Computed values

compound; space group; case; method; volume [Å³/atom]; experimental value
trigonal Hf2ZrCN2; P3m1, trigonal; -; PBE; 12; -
LaB3O6; C2/c; +2.4% biaxial strain in the (001) plane; PET-OMAD-S (machine-learned potential); 11; unstrained LaB3O6 (C2/c): volume 10.60 Å³/atom (diffraction)
Hf3TiO8; P2/m; at 3 GPa; WC; 12; -
monoclinic lithium zirconate; C2/c, monoclinic; (001) in-plane biaxial strain of -1%; PBE; 10; -